MnSbS2Br (C2/m): calculated and measured properties

Volume. Calculations give 23.71 Å³/atom with PET-OMat-S (machine-learned potential), 24.34 Å³/atom with MACE-MPA-0 (machine-learned potential), 23.51 Å³/atom with DFT (PBE), 21.42 Å³/atom with DFT-LDA, 22.82 Å³/atom with r²SCAN+rVV10, 21.96 Å³/atom with DFT (PBEsol), 23.16 Å³/atom with r²SCAN+U+rVV10 and 23.54 Å³/atom with r2SCAN meta-GGA. Experiment gives 23.38 Å³/atom (diffraction).